Computed values

We ran GGA-PBE on KYSn₂O₆ in P4/mmm and found that its conduction-band effective mass is 0.17 m0.

When Al3B5As8 in Pm (at 6 GPa) is calculated with PW91, the D(E) averaged from about 0.4 eV below to about 0.4 eV above EF is 0.218 states/eV per atom.

We ran PET-MAD-S 1.6+D3(BJ) (machine-learned potential) on HfSnO₄ in Cmmm (uniaxial strain ε = +1.2% along [001]) and found that its E_strain is 1.811 meV per atom and its σ (uniaxial, tension positive) is 3.984 GPa.

In the lab, unstrained TiO2 (I41/amd) shows a = 3.787, c = 9.547 Å (powder X-ray diffraction). In the lab, unstrained TiO2 (anatase, I41/amd) shows a density of 3.79 g/cm³ (single crystal). We ran DFT-LDA on anatase TiO2 in I41/amd (-1% uniaxial strain along [001]) and found that its lattice parameter along the a axis is 3.758 Å, its lattice parameter c is 9.372 Å, its crystallographic density Dx is 4.009 g/cm³, its average distance from each atom to its closest neighbor is 1.917 Å, its shortest bond length from Ti to its first coordination sphere is 1.917 Å and its longest Ti–neighbour distance in the first coordination sphere is 1.963 Å.

We ran SevenNet-0 (machine-learned potential) on MgWO₄ in Cmcm and found that its polycrystalline shear modulus in the Voigt-Reuss-Hill approximation is 32.78 GPa, its Young's modulus E in the Hill approximation is 80.08 GPa, its Voigt-Reuss-Hill Poisson ratio ν_VRH is 0.222, its longitudinal acoustic velocity (polycrystalline average) is 4.128 km/s, its vt (polycrystal) is 2.469 km/s and its Debye temperature ΘD from the average sound velocity is 337.4 K.

We ran GGA-PBE on ordered EuS₀.₅Te₀.₅ in P4/mmm (uniaxial [001] strain of +2%, laterally clamped) (remark: doubtful) and found that its D(E) averaged from about 0.2 eV below to about 0.2 eV above EF is 0.649 states/eV per atom and its spin polarisation of the electronic states near the Fermi level is 85.21 %.

When ordered RbTa₀.₅Nb₀.₅O₃ in P4/mmm is calculated with GGA-PBE (remark: doubtful), the conduction-band effective mass is 0.41 m0.

When a 2D form of ordered CdSe₀.₅Te₀.₅ is calculated with RPBE, the electron affinity is 4.7 eV.

When SnPb₃C₄ in P3m1 is calculated with MACE-MPA-0 (machine-learned potential), the polycrystalline shear modulus in the Voigt-Reuss-Hill approximation is 41.71 GPa, the Young's modulus E in the Hill approximation is 107.9 GPa, the elastic modulus C11 is 145.2 GPa, the elastic modulus C12 is 71.60 GPa, the elastic modulus C13 is 40.92 GPa and the elastic modulus C33 is 187.6 GPa.

When ordered Sn₀.₅Si₀.₂₅Ge₀.₂₅O₂ in Imm2 is calculated with GGA-PBEsol, the heat of formation is -1.9 eV atom⁻¹.

We ran GGA-PBEsol on NbSi₃C₄ in P3m1 and found that its crystallographic density Dx is 4.162 g/cm³, its average distance from each atom to its closest neighbor is 1.927 Å, its lattice parameter along the a axis is 3.132 Å, its lattice parameter c is 21.15 Å and its mean bond length between the Nb site and its 4 nearest neighbours is 2.055 Å.

When Ru₅Ir in P6̄m2 is calculated with MACE-MPA-0 (machine-learned potential), the mean atomic volume is 14 Å3/atom.

We ran GW (G₀W₀@PBEsol) on BaHfO2S in P4/mmm (at 3 GPa) and found that its calculated electronic band gap is 3.3 eV.

As measured, MnPdSb (F-43m) has a saturation moment per atom of 1.32 μB (C1b). We ran GGA-PBE on half-Heusler MnPdSb and found that its net magnetic moment μ is 1.4 μB per atom.

We ran AM05 on ordered Hf₀.₂₅Zr₀.₂₅Ti₀.₅O₂ in Cmm2 and found that its mean atomic volume is 11 Å3/atom.

When Pb₅SiC₂ in P3m1 (biaxially strained by +1.5% in the (0001) plane) is calculated with GGA-PBEsol, the lattice parameter along the a axis is 3.377 Å, the lattice parameter c is 18.75 Å, the crystallographic density Dx is 9.753 g/cm³, the average distance from each atom to its closest neighbor is 2.497 Å, the shortest bond length from C to its first coordination sphere is 1.439 Å and the longest C–neighbour distance in the first coordination sphere is 1.439 Å.

When BaSrNI in R3m is calculated with GGA-PBEsol, the conduction-band effective mass is 0.53 m0.

When CaAl₂ZrO₆ in R32 (3 GPa) is calculated with MACE-MPA-0+D3(BJ) (machine-learned potential), the mean atomic volume is 10 Å3/atom.

We ran GGA-PBE on a 2D form of VW₂S₅Se (using the NbW₂S₅Se cell parameters) (remark: doubtful) and found that its work function φ is 5.6 eV.

When ordered W₀.₅Mo₀.₅S₀.₇₅Se₁.₂₅ in Pm (biaxially strained by -1.2% in the (001) plane) is calculated with GFN1-xTB (tight binding), the hole effective mass (harmonic mean over directions) is 1.146 m0, the E_strain is 3.254 meV per atom and the avg. in-plane stress (+ = tension) is -2.370 GPa.

When AuScZn₂ in Fm3̄m is calculated with vdW-DF-cx, the mean atomic volume is 16 Å3/atom.

When GeSiO4 in Cmmm (+1.2% uniaxial strain along [100]) is calculated with GGA-PBE, the calculated smallest direct gap is 2.641 eV.

We ran WC on WMo₆ in Fmmm and found that its D(E) averaged from about 0.2 eV below to about 0.2 eV above EF is 0.567 states/eV per atom.

When InGa₂Sb₃ in P3m1 is calculated with GGA-PBEsol, the bulk modulus is 48 GPa.